Calculated properties

Q: What does SevenNet-0 (machine-learned potential) give for Pb3S2Se (space group P-3m1)?
A: The C44 is 34.01 GPa, the Hill-averaged Poisson ratio is 0.300, the polycrystalline longitudinal sound velocity is 3.168 km s⁻¹, the S-wave velocity of the polycrystalline material is 1.694 km s⁻¹ and the elastic Debye temperature θD is 185.3 K.

Q: What does PET-OMAD-S (machine-learned potential) give for Mg4SnSi3N8 (space group R3m)?
A: The C44 is 52.26 GPa, the maximum zone-centre phonon frequency ω_max of the modelled cell is 971.8 cm⁻¹, the ΔE_mix vs. R3m MgSnN2 and R3m MgSiN2 is 18.65 meV per atom, the Hill-averaged Poisson ratio is 0.292, the polycrystalline longitudinal sound velocity is 7.991 km s⁻¹ and the S-wave velocity of the polycrystalline material is 4.330 km s⁻¹.

Task: estimate the EAM (force field) result for FeMoPt2 (space group P4/mmm).
Answer: C44 69.96 GPa, Hill-averaged Poisson ratio 0.388, polycrystalline longitudinal sound velocity 4.104 km s⁻¹, S-wave velocity of the polycrystalline material 1.756 km s⁻¹ and elastic Debye temperature θD 243.5 K

Q: What does PET-OMat-S (machine-learned potential) give for Cd5S3SeTe (space group R3m)?
A: The C44 is 14.18 GPa.

Task: estimate the MACE-MPA-0 (machine-learned potential) result for Bi2Pt (space group I4/mmm).
Answer: C44 5.66 GPa, Hill-averaged Poisson ratio 0.405, polycrystalline longitudinal sound velocity 2.027 km s⁻¹, S-wave velocity of the polycrystalline material 0.811 km s⁻¹ and elastic Debye temperature θD 92.52 K
Experiment gives Bi2Pt (cubic beta phase, Pa-3) a Debye temperature of 199 K (single crystal, calorimetric, relaxation calorimetry).

Task: estimate the PET-MAD-S 1.6 (machine-learned potential) result for Al6Cu2Ru (space group P-3m1).
Answer: C44 46.57 GPa, Hill-averaged Poisson ratio 0.299, polycrystalline longitudinal sound velocity 6.189 km s⁻¹, S-wave velocity of the polycrystalline material 3.314 km s⁻¹ and elastic Debye temperature θD 435.2 K

Q: What does PET-OMat-S (machine-learned potential) give for GaAlAsBi (space group R3m)?
A: The C44 is 24.40 GPa.

Task: estimate the PET-OMat-S (machine-learned potential) result for Hg8SSe3Te4 (space group P3m1).
Answer: C44 10.33 GPa, maximum zone-centre phonon frequency ω_max of the modelled cell 224.2 cm⁻¹ and ΔE_mix vs. P3m1 Hg2SeTe and P3m1 Hg2STe -0.261 meV per atom

Q: What does MACE-MPA-0 (machine-learned potential) give for Ag9In2Sn (space group P-3m1)?
A: The C44 is 15.40 GPa and the Hill-averaged Poisson ratio is 0.381.

Task: estimate the SevenNet-0 (machine-learned potential) result for GaPbY (space group P-62m).
Answer: C44 6.97 GPa

Q: What does PET-MAD-S 1.6 (machine-learned potential) give for ordered Cd0.2Zn0.8S (space group R3m)?
A: The C44 is 23.51 GPa.

Task: estimate the PET-OMat-S (machine-learned potential) result for Ga4Al3As6Sb (space group I-4m2).
Answer: C44 45.74 GPa, Hill-averaged Poisson ratio 0.247 and empirically estimated Vickers hardness 5.458 GPa

Q: What does MACE-MPA-0 (machine-learned potential) give for InScZnO4 (space group R3m)?
A: The C44 is 48.35 GPa, the Hill-averaged Poisson ratio is 0.335, the polycrystalline longitudinal sound velocity is 6.202 km s⁻¹, the S-wave velocity of the polycrystalline material is 3.092 km s⁻¹ and the elastic Debye temperature θD is 438.2 K.

Task: estimate the PET-OMAD-S (machine-learned potential) result for TaNbC (space group P3m1).
Answer: C44 67.66 GPa, Hill-averaged Poisson ratio 0.312, polycrystalline longitudinal sound velocity 5.344 km s⁻¹, S-wave velocity of the polycrystalline material 2.792 km s⁻¹ and elastic Debye temperature θD 388.6 K

Q: What does r2SCAN meta-GGA give for CoTi (space group Pm-3m)?
A: The C44 is 88.86 GPa, the maximum site-projected spin moment is 1.377 μB, the Hill-averaged Poisson ratio is 0.269, the polycrystalline longitudinal sound velocity is 6.459 km s⁻¹, the S-wave velocity of the polycrystalline material is 3.634 km s⁻¹ and the elastic Debye temperature θD is 507.6 K.
As measured, CoTi (Pm-3m) has a C44 of 68 GPa (rectangular parallelepiped resonance) and a Debye temperature of 400 K (from elastic constants, quoted from Siethoff).

Task: estimate the GFN1-xTB (tight binding) result for ordered In0.2Ga0.8As (space group I-4).
Answer: C44 34.00 GPa, Hill-averaged Poisson ratio 0.304 and empirically estimated Vickers hardness 4.072 GPa

Q: What does SevenNet-0 (machine-learned potential) give for Co2Cu (space group P-3m1)?
A: The C44 is 32.56 GPa and the Hill-averaged Poisson ratio is 0.372.

Q: What does MACE-MPA-0+D3(BJ) (machine-learned potential) give for Hf2S3Se3Ti (space group P3m1)?
A: The C44 is 10.70 GPa and the Hill-averaged Poisson ratio is 0.213.

Task: estimate the PET-MAD-S 1.6 (machine-learned potential) result for AlGaInP3 (space group P3m1).
Answer: C44 36.00 GPa

Task: estimate the MACE-MPA-0 (machine-learned potential) result for Sr4Pt3AuAs4 (space group P63/mmc).
Answer: C44 28.29 GPa, maximum zone-centre phonon frequency ω_max of the modelled cell 195.7 cm⁻¹ and ΔE_mix vs. P63/mmc SrPtAs and P63/mmc SrAuAs -0.762 meV per atom

Task: estimate the PET-OMat-S (machine-learned potential) result for MnFe2Co (space group P4mm).
Answer: C44 115.1 GPa, Hill-averaged Poisson ratio 0.221, polycrystalline longitudinal sound velocity 5.534 km s⁻¹, S-wave velocity of the polycrystalline material 3.313 km s⁻¹ and elastic Debye temperature θD 485.2 K

Task: estimate the MACE-MPA-0 (machine-learned potential) result for CsErS4 (space group P4/nbm) (remark: not the ground state).
Answer: C44 14.40 GPa, maximum zone-centre phonon frequency ω_max of the modelled cell 444.7 cm⁻¹, Hill-averaged Poisson ratio 0.292, polycrystalline longitudinal sound velocity 3.878 km s⁻¹, S-wave velocity of the polycrystalline material 2.101 km s⁻¹ and elastic Debye temperature θD 236.4 K

Task: estimate the SevenNet-0 (machine-learned potential) result for CdO4S2Zn5 (space group P3m1).
Answer: C44 23.64 GPa, maximum zone-centre phonon frequency ω_max of the modelled cell 485.0 cm⁻¹, ΔE_mix vs. P3m1 CdZn5O6 and P3m1 CdZn5S6 97.59 meV per atom, Hill-averaged Poisson ratio 0.359, polycrystalline longitudinal sound velocity 4.965 km s⁻¹ and S-wave velocity of the polycrystalline material 2.328 km s⁻¹

Task: estimate the MACE-MPA-0 (machine-learned potential) result for CoNiCu (space group I4mm).
Answer: C44 108.9 GPa